Calculated properties

formula & symmetry & system & method & remark & result & measured \\
\hline
Be$_{2}$B$_{2}$O$_{5}$ & #44 & - & HSEsol & - & magnetization M 0.0 μB per atom & - \\
ZnBeSe$_{2}$ & #115 & temperature: 300, grain: 20 & r2SCAN+rVV10 & - & r2SCAN BTE lattice thermal conductivity along c at 300 K 19.05 W/(m K) & - \\
HgZnO2 & I-4m2 & (110) surface & r2SCAN+rVV10 & - & γ$_{surf}$ 0.5 J m⁻² & - \\
hafnium silicon selenide (HfSiSe) & #129 & - & r2SCAN & - & volume 19 A^3/atom & volume 18.27 Å³/atom (diffraction) \\
MnTiSiO$_{5}$ & #15 & - & r2SCAN+U & - & magnetization M 0.0 μB per atom & - \\
GaCrTeO$_{6}$ & #102 & temperature: 300 & Boltzmann equation in r2SCAN+U & without scattering by spins & r2SCAN+U direction-averaged lattice thermal conductivity κ$_{L}$ at 300 K 27.6 W/(m K); smallest principal value of the lattice thermal conductivity tensor at 300 K from the Boltzmann transport equation with r²SCAN+U 26.42 W/(m K); ratio of maximum to minimum directional lattice thermal conductivity at 300 K from the Boltzmann transport equation with r2SCAN+U 1.13 & - \\
TiNbCu & P4/nmm & - & r2SCAN & - & magnetization M 0.0 μB per atom & - \\
Hf$_{2}$Co & #140 & no spin & r2SCAN & - & volume 18 A^3/atom & - \\